{"formula": "HgZn2S3", "sg": "R3m", "xc": "PBEsol", "compression modulus [GPa]": 70}
{"formula": "SrPb₅Te₆", "sg": "C2/m, #12", "case": "(010) biaxial strain, ε = +3%", "xc": "r²SCAN", "longest Sr–X distance (X = first-shell neighbor) [Å]": 3.422, "out-of-plane strain ε_⊥ for the (010) orientation [%]": -2.056}
{"formula": "Fe₂CoGe", "sg": "P4/mmm, #123", "case": "(100) biaxial strain, ε = +0.5%", "xc": "r²SCAN", "total magnetic moment per atom [μ_B/atom]": 1.83, "expt.": "unstrained Fe2CoGe (F-43m): saturation moment per atom 1.25 μB (polycrystal, 5 K, SQUID magnetometry at 5 T)"}
{"formula": "KSrMg₄", "sg": "F-43m, #216", "xc": "LDA", "remark": "doubtful", "density of states within about 0.2 eV of the Fermi energy [states/eV per atom]": 0.740}
{"formula": "Ga3Al4As7", "sg": "R3m", "xc": "PET-MAD-S 1.6+D3(BJ) (machine-learned potential)", "remark": "without LO-TO splitting", "maximum zone-center phonon frequency (no LO-TO splitting) [cm-1]": 390}
{"formula": "RbKCl2F2", "sg": "Cmcm", "xc": "PBEsol", "shear sound speed (polycrystalline) [km s⁻¹]": 1.758, "θ_D from elastic constants [K]": 206.2}
{"formula": "IrCu", "sg": "P4/nmm, #129", "case": "at the lattice parameters of AgCu", "xc": "r²SCAN", "intrinsic resistivity at 300 K [uOhm cm]": 27.0}
{"formula": "BaPtWO₆", "sg": "P312, #149", "xc": "PBEsol", "formation energy [eV/atom]": -1.93}